Simulation summary

Formula & Space group & System & Functional & Remark & Result & expt. \\
\hline
monoclinic Sc$_3$GaAl$_4$N$_8$ & Cm & -2% biaxial strain in the (010) plane & GGA-PBEsol & - & strain energy 8.143 meV atom⁻¹; mean in-plane stress σ$_∥$ (positive = tensile) -5.162 GPa & - \\
tetragonal MnMo$_7$ & P4/mmm & +1.6% biaxial strain in the (100) plane & GGA-PBEsol & - & magnetization M 0.19 Bohr magnetons per atom & - \\
tetragonal LaMnNP & P4/nmm & spins ferromagnetic & GGA-PBEsol & - & lattice parameter a 3.766 Å; lattice parameter c 8.177 Å; theoretical density 6.839 g/cm3; nearest-neighbor distance averaged over all atoms 2.047 Å & - \\
trigonal SnMo$_2$Se$_8$ & P-3m1 & - & HSE03+SOC & - & mean density of states in a window of roughly ±0.4 eV centred on E$_F$ 0.475 states/eV per atom & - \\
monoclinic CsTlIn$_2$Cl$_4$ & P2/m & - & GGA-PBEsol & doubtful & hole effective mass (harmonic mean over directions) 1.206 m_e & - \\
tetragonal ordered W$_{1.5}$Mo$_{1.5}$Pt & P-4m2 & +1.2% biaxial strain in the (001) plane & EAM (force field) & - & strain energy 1.196 meV atom⁻¹; mean in-plane stress σ$_∥$ (positive = tensile) 0.902 GPa & - \\
Nb5Mn & Cmmm & - & optB88-vdW & - & computed VBM–CBM gap 0.00 eV & - \\
rhombohedral ordered Sn$_{0.6}$Si$_{0.4}$ & R3m & -0.8% uniaxial strain along [11-20] & N12 & - & volume 28.1 Å³ per atom & - \\
monoclinic La$_2$Zr$_2$SiO$_9$ & C2/m & - & evGW@r2SCAN & - & computed VBM–CBM gap 6.75 eV & - \\
rhombohedral rubidium germanium chloride & R-3 & - & PET-OMat-S (machine-learned potential) & without LO-TO splitting & highest optical phonon frequency at Γ 291 cm-1 & - \\
tetragonal TiPt$_2$Al & P4/mmm & - & MACE-MPA-0 (machine-learned potential) & - & elastic constant C$_{44}$ 108.8 GPa; isotropic Poisson ratio (VRH) 0.331; polycrystalline longitudinal sound velocity 4.838 km/s; transverse wave speed c$_T$ in a polycrystalline solid 2.433 km/s; elastic-constant Debye temperature T$_D$ 330.1 K & - \\
tetragonal Pd$_2$Pt$_2$Al & I4/mmm & +2% uniaxial strain along [100] & MS-PBEl & - & computed VBM–CBM gap 0.00 eV & - \\
tetragonal V$_5$Mn$_4$Cu & P4/mmm & at 9 GPa & GGA-PBEsol & - & volume 11.2 Å³ per atom & - \\
tetragonal Zr$_2$Ge & P4/nmm & - & HSE & - & computed VBM–CBM gap 0.00 eV & - \\
tetragonal rubidium tetrachloromanganate(II) & I4/mmm & - & MACE-MPA-0 (machine-learned potential) & - & volume 30.5 Å³ per atom & volume = 29.40 Å³/atom (diffraction) \\
monoclinic lead orthogermanate & P2$_1$/c & - & GGA-PBEsol & - & formation energy -1.43 eV per atom & - \\
orthorhombic CoCu$_4$Al$_7$ & Cmm2 & - & LDA & - & volume 13.4 Å³ per atom & - \\
triclinic MgCdHg$_2$Se$_4$ & P-1 & +2.4% biaxial strain in the (010) plane & r²SCAN & - & conduction-band effective mass 0.32 m_e & - \\
triclinic C$_{34}$H$_{42}$N$_6$NiS$_4$ & P-1 & at 2 GPa & r2SCAN+D3(BJ) & - & lattice parameter a 6.355 Å; theoretical density 1.576 g/cm3; nearest-neighbor distance averaged over all atoms 1.162 Å; min. Ni–1NN distance 2.126 Å; maximum distance from Ni to its first-shell neighbors 2.148 Å; volume change -13.01 % & - \\
rocksalt neptunium nitride & - & - & OFR2 & - & mean density of states in a window of roughly ±0.2 eV centred on E$_F$ 1.994 states/eV per atom; average band velocity magnitude at E$_F$ 1.573 10⁵ m/s; spin polarization around the Fermi energy 70.65 %; max. atomic spin moment m$_s$ 2.762 μ_B & ordered moment = 1.4 μB (for Np) \\
BaNiO2 & Cmcm & +1.6% biaxial strain in the (100) plane & LDA & doubtful: the gap is so narrow that the bands may be inverted & conduction-band effective mass 1.34 m_e & - \\
rhombohedral RbNa$_2$Au$_3$BiAs & R3m & - & SevenNet-0 (machine-learned potential) & doubtful: it relaxed to a cell whose proportions differ from the given one's by over 8% & lowest optical phonon frequency at Γ (imaginary shown as negative) 26.88 cm-1 & - \\
triclinic C$_{12}$H$_{10}$Cl$_2$HgN$_2$O$_4$ & P-1 & -4.5% biaxial strain in the (001) plane & HSE06+D3 & - & computed minimum direct energy gap 3.701 eV & - \\
trigonal Ca$_3$SrTa$_2$O$_9$ & P-3m1 & - & HSE & - & computed minimum direct energy gap 4.627 eV & - \\